First-principles data

With the RPA on the rivals' mixture (on r²SCAN's orbitals), we obtain for N5Nb3 (Cmcm) an energy above the rivals' mixture by the RPA of 128 meV per atom. With PBEsol, we obtain for Ba3BrGaTe4 (I4/mcm) a formation energy of -1.4 eV/atom. Calculations on the (010) surface of Bi3Mn2SbS8 (Cm) with r²SCAN+rVV10 yield a surface energy of 0.6 J/m2. Calculations on CaO5Te2 (Pbcn) with r²SCAN yield a volume of 17 Å³/atom. Experimentally, CaO5Te2 (P21/c) has a volume of 16.87 Å³/atom (293 K, diffraction). Calculations on CuK4NaO3 (Immm) with r²SCAN+rVV10 yield a density of 2.72 g/cm³, an energy above competing phases of 49 meV/atom and a cohesive energy of 3.14 eV/atom. Calculations on AgCuPt2 (R-3m) with r²SCAN+rVV10 yield a formation energy of -0.1 eV/atom. With r²SCAN, we obtain for a (011) slab of BeN2Ti (Pna2_1) a surface energy of 1.8 J/m2. Calculations on AlCd2CuTe4 (I-42m) with r²SCAN yield a net magnetic moment of 0.0 μB/atom. With r²SCAN, we obtain for NO4Pr (P-62c) a formation energy of -1.7 eV/atom. With HSE06, we obtain for Ga8O28PbTi7 (P1) a calculated band gap with spin-orbit coupling of 3.38 eV, a density of 4.63 g/cm³ and an energy above competing phases of 88 meV/atom. With r²SCAN, we obtain for KN4SrTaTi (P4/nmm) a density of 5.45 g/cm³, an energy above competing phases of 49 meV/atom and a cohesive energy of 5.62 eV/atom. With r²SCAN, we obtain for Au3In2 (P-3m1) a mean energy of a set of vacancies of 0.25 eV. Calculations on Pt3Zr (P6_3/mmc) with r²SCAN yield a shear modulus of 96 GPa and a Young's modulus of 253 GPa. Calculations on AgRa6S5 (Cmcm) with r²SCAN+rVV10 yield a bulk modulus of 37 GPa. With r²SCAN, we obtain for a neutral vacant Si site in AlC2Si (P-3m1) a change of the net moment by a vacancy of 0.00 μB. With HSEsol, we obtain for SiAs2O5 (Pbcm) a volume of 16 Å³/atom. With r²SCAN+rVV10, we obtain for a (100) slab of Cl2MoO2 (Cmc2_1) a semilocal ionisation energy of 8.25 eV and a semilocal electron affinity of 5.73 eV. With r²SCAN, we obtain for a (101) slab of Ge5Ti6 (Ibam) a surface energy of 1.7 J/m2. Calculations on a (010) slab of mullite-type Al4Bi2O9 with G0W0 from r²SCAN, with the vacuum from r²SCAN (remark: about 0.3 eV less on a face of like energy) yield an ionisation energy by G0W0 at the most stable face of 7.11 eV and an electron affinity by G0W0 at the most stable face of 2.23 eV. Calculations on ZrCu (P4/nmm) with r²SCAN yield a mean energy of a set of vacancies of 1.57 eV. Calculations on AgRbS3U (Cmcm) with r²SCAN+rVV10 (remark: the magnetic order is undecided) yield a net magnetic moment of 0.3 μB/atom. Calculations on a (023) slab of GeS2Sc4 (Cmcm) with r²SCAN+rVV10 yield a work function of 3.2 eV. With band alignment in G0W0 (on r²SCAN's bands), we obtain for the (010) surface of Cs3K3Ba4Ta2O12 (Cm) (remark: a learned potential puts a cut that couldn't be used 0.27 J/m² lower) an ionisation energy by G0W0 at the most stable face of 3.51 eV and an electron affinity by G0W0 of -1.10 eV. With r²SCAN, we obtain for Ni6PtSi (Fm-3m) a volume of 11 Å³/atom. Calculations on In4Se5S (Imm2) with r²SCAN yield a formation energy of -0.7 eV/atom. With r²SCAN, we obtain for a (110) slab of AuGaMg (Pnma) a work function of 4.1 eV. With r²SCAN+rVV10, we obtain for BCsO2 (R-3c) a density of 4.00 g/cm³, an energy above competing phases of -41 meV/atom and a cohesive energy of 5.66 eV/atom. Experiment gives BCsO2 (cubic) a density of 3.7 g/cm³ (approximate). Calculations on a (001) slab of Au9N16Ti24 (Cm) with r²SCAN yield a work function of 4.3 eV. Calculations on Zr3Te7 (Pmmn) with r²SCAN+rVV10 yield a shear modulus of 19 GPa and a Young's modulus of 46 GPa. Calculations on PtY3 (Pnma) with r²SCAN yield a formation energy of -0.8 eV/atom. Calculations on B4Nb3PtRu (Pmmn) with PBEsol yield a net magnetic moment of 0.0 μB/atom. Calculations on Cd16PdTe16 (R3m) with r²SCAN yield a bulk modulus of 41 GPa.